Calculations on In3GaSe3S (Cm) (at 6 GPa) with HSE06+D3(BJ) (remark: without LO-TO splitting) yield an ω_max(Γ) of 327 cm⁻¹. Calculations on cubic Mg-Zr-Ir-Co compound MgZrIrCo (F-43m) (+1.5% biaxial strain in the (110) plane) with HSE06 (remark: without LO-TO splitting) yield an ω_max(Γ) of 319 cm⁻¹. With r2SCAN, we obtain for rock-salt MgSe (remark: without LO-TO splitting) an ω_max(Γ) of 184 cm⁻¹. With PET-MAD-S 1.6 (machine-learned potential), we obtain for rhombohedral silver gold selenide (Ag3AuSe2) (R32) (+1% uniaxial strain along [11-20]) (remark: without LO-TO splitting) an ω_max(Γ) of 201 cm⁻¹. With r2SCAN, we obtain for cubic potassium silver zirconium selenide (KAg3ZrSe4) (P-43m) (+1.6% uniaxial strain along [110]) (remark: without LO-TO splitting) an ω_max(Γ) of 283 cm⁻¹. Calculations on wurtzite InP with AM05 (remark: without LO-TO splitting) yield an ω_max(Γ) of 324 cm⁻¹. Experiment gives InP (zinc blende (B3), F-43m) a highest zone-centre phonon of 306.9 cm⁻¹ (confocal micro-Raman). With PBEsol, we obtain for monoclinic Ca2HfZrSbP3 (Pm) (+1% biaxial strain in the (001) plane, other dimensions held) (remark: without LO-TO splitting) an ω_max(Γ) of 309 cm⁻¹. With HSE06, we obtain for trigonal SnGe3C2 (P3m1) (remark: without LO-TO splitting) an ω_max(Γ) of 681 cm⁻¹. Calculations on rhombohedral Ba4As2BrI (R-3m) with LDA (remark: without LO-TO splitting) yield an ω_max(Γ) of 172 cm⁻¹. Calculations on tetragonal silver indium aluminum selenide (AgIn4AlSe8) (P-42m) with PBEsol (remark: without LO-TO splitting) yield an ω_max(Γ) of 355 cm⁻¹. With PET-OMat-S (machine-learned potential), we obtain for CoPt2Sn (P4/mmm) (remark: not the ground state; without LO-TO splitting) an ω_max(Γ) of 191 cm⁻¹. With PET-OMat-S (machine-learned potential), we obtain for hexagonal Ca-In-Al compound CaInAl (P-62m) (remark: without LO-TO splitting) an ω_max(Γ) of 243 cm⁻¹. With HSE06, we obtain for rhombohedral lead magnesium sulfide (Pb4MgS5) (R-3m) (at 2 GPa) (remark: without LO-TO splitting) an ω_max(Γ) of 296 cm⁻¹. With PET-OMAD-S (machine-learned potential), we obtain for KTaO3 (R-3) (remark: without LO-TO splitting) an ω_max(Γ) of 761 cm⁻¹. As measured, KTaO3 (cubic perovskite, Pm-3m) has a highest zone-centre phonon of 838 cm⁻¹ (232 K, infrared reflectance). With PBEsol, we obtain for SrZnO2 (R-3m) (remark: without LO-TO splitting) an ω_max(Γ) of 759 cm⁻¹. Calculations on Pb5S3Se2 (R-3m) (-3% uniaxial strain along [0001]) with r2SCAN (remark: without LO-TO splitting) yield an ω_max(Γ) of 230 cm⁻¹. With EAM (force field), we obtain for L10 NiFe (P4/mmm) (+1% biaxial strain in the (110) plane) (remark: without LO-TO splitting) an ω_max(Γ) of 483 cm⁻¹. Calculations on In4AsP3 (Pm-3m) (-2% uniaxial strain along [110]) with PET-OMat-S (machine-learned potential) (remark: without LO-TO splitting) yield an ω_max(Γ) of 229 cm⁻¹. With PBEsol, we obtain for monoclinic Ge6S3Se2Te (C2/m) (remark: without LO-TO splitting) an ω_max(Γ) of 216 cm⁻¹. With PBEsol, we obtain for rock-salt BaTe (Fm-3m) (at 0.5 GPa) (remark: without LO-TO splitting) an ω_max(Γ) of 99 cm⁻¹. With PET-OMAD-S (machine-learned potential), we obtain for trigonal scandium indium gallium nitride (ScIn6GaN8) (P3m1) (remark: without LO-TO splitting) an ω_max(Γ) of 629 cm⁻¹. Calculations on orthorhombic actinium lutetium sulfide (AcLuS3) (Cmcm) (on the lattice of AcLuSe3) with MACE-MPA-0 (machine-learned potential) (remark: without LO-TO splitting) yield an ω_max(Γ) of 273 cm⁻¹. Calculations on orthorhombic GeSiC (Imm2) with r2SCAN (remark: without LO-TO splitting) yield an ω_max(Γ) of 688 cm⁻¹. With PET-OMat-S (machine-learned potential), we obtain for tetragonal Mg-Nb-Ni compound MgNbNi2 (P4/mmm) (remark: without LO-TO splitting) an ω_max(Γ) of 285 cm⁻¹. Calculations on tetragonal Sc-Zr-Zn compound ScZr2Zn (I-4m2) with PBEsol (remark: without LO-TO splitting) yield an ω_max(Γ) of 234 cm⁻¹. Calculations on rhombohedral MgCd3Ge2O8 (R-3m) with PBEsol (remark: without LO-TO splitting) yield an ω_max(Γ) of 718 cm⁻¹. Calculations on monoclinic potassium yttrium bismuth sulfide (K2YBiS4) (P2/m) (+2.25% uniaxial strain along [100], other dimensions held) with PET-OMAD-S (machine-learned potential) (remark: without LO-TO splitting) yield an ω_max(Γ) of 255 cm⁻¹. With PBEsol, we obtain for LaAuGa2 (R-3m) (remark: without LO-TO splitting) an ω_max(Γ) of 182 cm⁻¹. Calculations on tetragonal Cu2PS4 (I-42m) (-1.2% biaxial strain in the (001) plane) with r2SCAN (remark: without LO-TO splitting) yield an ω_max(Γ) of 514 cm⁻¹. With PBEsol, we obtain for trigonal Mg3STe2 (P-3m1) (+2% biaxial strain in the (10-10) plane, other dimensions held) (remark: without LO-TO splitting) an ω_max(Γ) of 291 cm⁻¹. With MEAM (force field), we obtain for orthorhombic Cr-Mn compound Cr2Mn (Cmcm) (+1.6% biaxial strain in the (010) plane, other dimensions held) (remark: without LO-TO splitting) an ω_max(Γ) of 239 cm⁻¹. Calculations on rhombohedral Sb2Te3 (+1.6% uniaxial strain along [1-100], other dimensions held) with MACE-MPA-0+D3(BJ) (machine-learned potential) (remark: without LO-TO splitting) yield an ω_max(Γ) of 172 cm⁻¹. In experiments on unstrained Sb2Te3 (R-3m), the highest zone-centre phonon is 166.4 cm⁻¹ (Raman).